Calculated properties

| Crystal | Symmetry | Case | experimental value | Method | Remark | Result |
|---|---|---|---|---|---|---|
| trititanium aluminide | No. 59 | - | Ti3Al (ε): formation enthalpy = -110 kJ/mol | r²SCAN | - | formation energy -0.30 eV/atom |
| TaPt8 | I4/mmm | (001) surface, 7.8 Å film | - | LDA | - | work function 5.52 eV |
| TiSnPtS₆ | No. 146 | freestanding sheet, 3 layers | - | rVV10 | - | hole mass (harmonic mean over directions) 2.778 m_e |
| Ag₉Cu | No. 123 | - | - | r²SCAN | - | formation energy 0.02 eV/atom |
| Sr2Au2Al | Fdd2 | - | - | HSE | - | density of states within about 0.4 eV of the Fermi level 0.493 states/eV per atom |
| CaScHf2N4 | Imma | (110) surface, 6.9 Å film | - | LDA | - | work function 2.33 eV |
| ordered In₀.₅Ga₀.₅As | No. 25 | Al-for-In substitution (site 1 of 2), 1 in 6 | - | r²SCAN | - | lattice constant a 4.132 Å; lattice constant b 12.47 Å; lattice constant c 5.830 Å; mean distance from the doped site to its 4 nearest neighbours 2.465 Å; change in volume per atom -1.890 % |
| Mg₁₀Zn₃Ga₃ | No. 189 | neutral Zn-on-Ga antisite defect, 32-atom cell | - | TASK | - | density of states within about 0.4 eV of the Fermi level 0.321 states/eV per atom |
| ordered Ta₀.₂₅Nb₀.₇₅As₀.₅P₀.₅ (0 1 0) | No. 8 | 6.8 Å film | - | r²SCAN | - | surface energy 2.52 J/m2 |
| Ti₆Ga₂N | No. 123 | neutral Ga vacancy, 36-atom cell, from the pure elements | - | PET-MAD-S 1.6 (machine-learned potential) | - | formation energy 3.36 eV |
| La₄IrPdTe₂ | No. 10 | neutral La vacancy (next to 1 Ir, 2 Pd and 3 Te), 32-atom cell | - | HSEsol | - | density of states within about 0.4 eV of the Fermi level 0.514 states/eV per atom |
| monoclinic yttrium sesquioxide | No. 12 | Cd-for-Y substitution (site 1 of 3), 1 in 18 | undoped Y2O3 (Ia-3): band gap = 5.8 eV | HSE | - | computed widest gap near the Fermi level 4.812 eV; computed gap between filled and empty levels 0.373 eV; net spin moment of the cell 1 μB; largest spin moment on one atom 0.295 μB |
| HgNO₃I | No. 62 | freestanding sheet, 2 layers | - | r²SCAN+D3(BJ) | - | mean electron effective mass 1.32 m_e |
| orthorhombic antiperovskite Ba₃SiO | - | - | a = 7.581, b = 10.706, c = 7.543 Å (orthorhombic inverse perovskite, ceramic, 300 K, powder XRD, on the paper's own axes) | HSE | - | lattice constant a 7.628 Å; lattice constant b 10.74 Å; lattice constant c 7.520 Å; density 4.917 g/cm³; mean distance to the nearest neighbour 2.851 Å; shortest distance between two atoms 2.736 Å |
| Tl₂MnSnTe₄ | No. 121 | neutral Sn vacancy, 32-atom cell | - | r²SCAN | not the ground state | mean outward shift of the defect site's first shell of neighbours -0.170 Å; largest shift of a host atom 0.304 Å |
| Pt₃TeSe₅ | No. 146 | freestanding sheet, 2 layers | - | r²SCAN+D3(BJ) | doubtful | ionization energy 5.34 eV |